DFT results

- IrRbSe2 [P-3m1]: hybrid DFT (HSE06) theoretical smallest direct gap 2.214 eV
- In2YNaBr6 [R3]: DFT-PBEsol static dielectric constant 12.4
- Sn2GeSe3 [P3m1], +1.6% biaxial strain in the (11-20) plane, other dimensions held: DFT-PBEsol (remark: without LO-TO splitting) highest zone-center phonon frequency 169 cm⁻¹
- BiSb7 [R3m]: DFT (LDA) volume 30.5 Å³ per atom
- Hg3MgSeSTe2 [Pm]: DFT-PBEsol shear modulus (Hill average) 12.69 GPa, Young's modulus (Hill average) 34.82 GPa, Poisson's ratio (Hill average) 0.372, longitudinal speed of sound in a polycrystal 3.019 km/s, transverse speed of sound in a polycrystal 1.363 km/s, elastic Debye temperature 147.0 K
- AlIn4AuTe8 [P-42m]: PET-OMAD-S (machine-learned potential) shear modulus (Hill average) 13.80 GPa, Young's modulus (Hill average) 35.22 GPa, elastic constant C11 38.56 GPa, elastic constant C12 19.31 GPa, elastic constant C13 21.17 GPa, elastic constant C33 35.60 GPa
- Zr3MgN [Pmmm], at 4 GPa: DFT (LDA) density of states within about 0.2 eV of the Fermi level 0.599 states/eV per atom
- Nb2Ag [I4/mmm]: AM05 formation energy 0.12 eV per atom
- NaSrInF6 [P312], at 2.5 GPa: DFT-PBEsol lowest optical phonon at the zone centre (negative if imaginary) 48.67 cm⁻¹, mean electronic relative permittivity 2.154, long-wavelength refractive index (mean over directions) 1.468, birefringence (extraordinary less ordinary index) -0.011
- ZrAsP [P4/nmm]: DFT (r2SCAN) resistivity times mean free path, ρλ (along c) 75.26 10⁻¹⁶ Ω m²
- Al3CuRu2W2 [P4mm]: DFT (r2SCAN) density 10.24 g/cm³, mean distance to the nearest neighbour 2.645 Å, lattice constant a 3.848 Å, lattice constant c 7.824 Å, mean distance from the Ru site to its 12 nearest neighbours 2.685 Å
- Cd4ZnBeSe6 [Cm], on the lattice of BeZnCd4S6: DFT-PBEsol (remark: without LO-TO splitting) highest zone-center phonon frequency 587 cm⁻¹
- Hf3TeSe2H3I3 [Cm]: r2SCAN+D3(BJ) (remark: doubtful) mean electron effective mass 0.64 electron masses
- RhOsFeGe [F-43m]: SevenNet-0 (machine-learned potential) formation energy -0.14 eV per atom
- CuIn5 [P-3m1]: DFT (r2SCAN) resistivity times mean free path, ρλ (along c) 7.842 10⁻¹⁶ Ω m²
- CuGdOSe [P4/nmm], +1.5% uniaxial strain along [100]: hybrid DFT (HSE06) largest spin moment on one atom 6.931 μB, energy relative to the unstrained cell 1.738 meV/atom, uniaxial stress, positive in tension 2.188 GPa
- Cu2CaGeTe4 [I-42m], -1.6% biaxial strain in the (100) plane: PET-OMat-S+D3(BJ) (machine-learned potential) (remark: without LO-TO splitting) highest zone-center phonon frequency 236 cm⁻¹
- η-AuSn4 [Ccce], +1.5% uniaxial strain along [100]: DFT (r2SCAN) (remark: without LO-TO splitting) highest zone-center phonon frequency 135 cm⁻¹
- Al3NPAs [P3m1], +1% biaxial strain in the (11-20) plane, other dimensions held: hybrid DFT (HSE06) energy relative to the unstrained cell 2.901 meV/atom, mean in-plane stress, positive in tension 2.594 GPa
- strontium metatantalate [C2/m]: r2SCAN+D3(BJ)+SOC volume 14.5 Å³ per atom [experimental value: SrTa2O6 (Pnma): volume 13.12 Å³/atom (diffraction)]
- ordered AlP0.4As0.6 [I-4m2], at 1.5 GPa: DFT-PBEsol static dielectric constant 11.0
- Hg5S2Se2Te [I-4m2]: Stillinger-Weber (force field) bulk modulus 54 GPa
- IrTa8 [I4/mmm]: optB88-vdW (remark: doubtful: it includes the strain energy of another functional's geometry) formation energy -0.20 eV per atom
- TlLaSSe [P-6m2]: optB88-vdW volume 31.1 Å³ per atom